Al2CS (space group R3m) was studied in HSE06@PBE, where its calculated E<sub>g</sub> equals 1.7 eV. Within HSE06@PBE, the (11-20) surface plane of gallium aluminum oxide GaAlO<sub>3</sub> (space group #148) (film thickness 9.8 Å) is found to have a calculated E<sub>g</sub> of 4.1 eV. As measured, GaAlO3 (alloy, R-3c) has a band gap of 6.45 eV (film, XPS energy-loss onset). the magnesium zinc tin oxide MgZnSnO<sub>4</sub> (space group #26) was studied in revPBE+U, where its calculated E<sub>g</sub> equals 1.7 eV. Ga5PAs4 (space group R3m) was studied in hybrid DFT (HSE06), where its calculated E<sub>g</sub> equals 1.3 eV. Experimentally, GaP0.2As0.8 (alloy, F-43m) has a band gap of 1.67 eV (polycrystal, 1e+17 carriers per cm³, 300 K, direct, electroreflectance).